the (010) monoclinic HfO2 surface (10.3 Å thick layer) was studied in HSE06@PBE, where its electron affinity equals 1.54 eV. In experiments on HfO2 (phase not stated), the electron affinity is 2.5 eV.
Within GGA-PBEsol, the (111) fcc Co surface (16.0 Å thick layer) is found to have a surface energy of 2.48 J/m2. Experimentally, Co (Fm-3m) has a mean surface energy of 1.95 J/m² (solid-vapour, near melting point).
Within GGA-PBE, the (11-20) Si2CGe surface (space group P3m1) (5.3 Å thick layer) is found to have a density of states within about 0.2 eV of the Fermi level of 0.534 states/eV per atom.
the (100) Sb2BiBrI2 surface (space group P21) (8.7 Å thick layer) was studied in HSE06@PBE, where its computed band gap equals 1.82 eV.
The Mg_Mo× defect in tetragonal Sr2MgMoO6 (40-site supercell) was studied in DFT-LDA, where its computed widest gap near the Fermi level equals 2.134 eV and its computed gap between filled and empty levels equals 0.000 eV. Experimentally, undoped Sr2MgMoO6 (I4/m) has a band gap of 2.7 eV (powder, diffuse reflectance).
Within MACE-MPA-0 (machine-learned potential), the V_B× defect in Ga2BAs3 (space group P3m1) (relative to the pure elements, supercell of 24 atoms) is found to have a formation energy of -0.24 eV.
the (110) MgZnO2 surface (space group P4/mmm) (8.5 Å thick layer) was studied in HSE06@PBE, where its computed band gap equals 3.01 eV. In experiments on Mg0.5Zn0.5O (alloy), the band gap is 4.5 eV (film, metastable solid solution).
Within GGA-PBEsol, MnZnSe2 (space group P-3m1) is found to have a density of states within about 0.2 eV of the Fermi level of 0.332 states/eV per atom, a mean Fermi velocity of 3.303 10⁵ m/s, a spin polarisation near the Fermi level of 7.60 %, a shear modulus (Hill average) of 19.37 GPa, a Young's modulus (Hill average) of 53.19 GPa and an elastic constant C11 of 98.65 GPa.
VCoSi (space group F-43m) was studied in B3LYP, where its computed widest gap near the Fermi level equals 1.820 eV and its computed gap between filled and empty levels equals 1.820 eV.
Within GGA-PBEsol, the F_i× defect in GeSiO4 (space group C2221) (24-site supercell) is found to have a computed widest gap near the Fermi level of 3.472 eV and a computed gap between filled and empty levels of 0.376 eV.
Within GGA-PBE, Ba6SiGeO10 (space group I-42m) is found to have a volume of 18.0 Å³/atom.
A neutral Cu interstitial in zinc-blende InAs (space group F-43m) (32-atom cell, In-rich) was studied in SevenNet-0+D3(BJ) (machine-learned potential), where its formation energy equals 1.31 eV.